DFT results

Formula & Space group & System & lab value & Method & Remark & Bulk modulus [GPa] \\
\hline
zinc blende CSn & F-43m & - & - & DFT-LDA & - & 145 \\
cubic perovskite F3MnTl & - & lattice parameters set to KMnF3 values & - & DFT (PBE) & - & 77 \\
AsBrMo & P-6m2 & - & - & rVV10 & - & 49 \\
Mg4TiSiO8 & P3m1 & - & - & rigid-ion Morse (force field) & - & 105 \\
BeCd3Hg3S7 & R3m & - & - & PET-OMat-S (machine-learned potential) & - & 53 \\
Lu3GaN4 & Pm-3m & - & - & DFT (PBEsol) & - & 190 \\
rock salt SeSn & Fm-3m & - & SeSn (GeS-type orthorhombic (Phase I), Pnma): bulk modulus = 39.8 GPa (powder, 300 K, EOS fit to synchrotron XRD P-V data) & DFT (PBEsol) & doubtful & 57 \\
HfS4Sn & P3m1 & - & - & rev-vdW-DF2 & - & 36 \\
ordered Al0.5In0.5N & P4/mmm & - & - & DFT (PBEsol) & - & 212 \\
AlGa2P4Tl & Pm & - & - & PET-OMat-S (machine-learned potential) & - & 69 \\
Fe3GeSn & R3m & - & - & MACE-MPA-0 (machine-learned potential) & - & 87 \\
CsCl-type AlIr & - & - & - & r2SCAN meta-GGA & - & 254 \\
BaMgS2 & R-3m & - & - & DFT (PBEsol) & - & 58 \\
CN2Nb2Zr & P-3m1 & - & - & MACE-MPA-0 (machine-learned potential) & - & 269 \\
NZr & Fm-3m & under 9 GPa pressure & NZr (Fm-3m) at ambient pressure: bulk modulus = 248 GPa & PET-OMAD-S (machine-learned potential) & - & 280 \\
InO2S2Sb & Cmmm & - & - & PET-MAD-S 1.6 (machine-learned potential) & - & 89 \\
B1 InN & - & - & bulk modulus = 163 GPa (rock-salt, high-pressure phase, zero-pressure value, energy-dispersive XRD) & r2SCAN meta-GGA & - & 186 \\
CsCl-type BrCs & - & - & bulk modulus = 15.93 GPa (CsCl structure, 298 K, from single-crystal elastic constants) & DFT (PBE) & - & 12 \\
TaZr & Cmmm & - & - & MACE-MPA-0 (machine-learned potential) & doubtful: it relaxed to a cell whose proportions differ from the given one's by over 8% & 130 \\
ScGaAl4N6 & Cm & - & - & PET-MAD-S 1.6 (machine-learned potential) & - & 187 \\
Fe3Si & Pm-3m & - & - & vdW-DF-C09 & - & 233 \\
antifluorite ORb2 & Fm-3m & - & - & CHGNet 0.3.0 (machine-learned potential) & - & 53 \\
Al3Sb2As & I-4m2 & - & - & optB88-vdW & - & 55 \\
B2 MgSc & - & - & - & WC & - & 51 \\
CuSnO2 & P4mm & - & - & DFT-LDA & - & 47 \\
ordered CsCl0.5Br0.5 & P4mm & - & - & PET-OMAD-S (machine-learned potential) & - & 17 \\
ordered Mg0.25Zn0.75O & R-3m & - & - & DFT (PBE) & - & 161 \\
AlBP2 & P-4m2 & - & - & PET-MAD-S 1.6 (machine-learned potential) & - & 102 \\
zinc blende Sn0.5Ge0.5 & - & - & - & DFT (PBE) & - & 46 \\
Ge3Mo2Si5W2 & Pm & - & - & PET-MAD-S 1.6 (machine-learned potential) & - & 186 \\
Fe3Pd & P-6m2 & - & - & PET-OMat-S (machine-learned potential) & - & 158 \\
Cd3SeTe2 & I-4m2 & - & - & Stillinger-Weber (force field) & - & 46 \\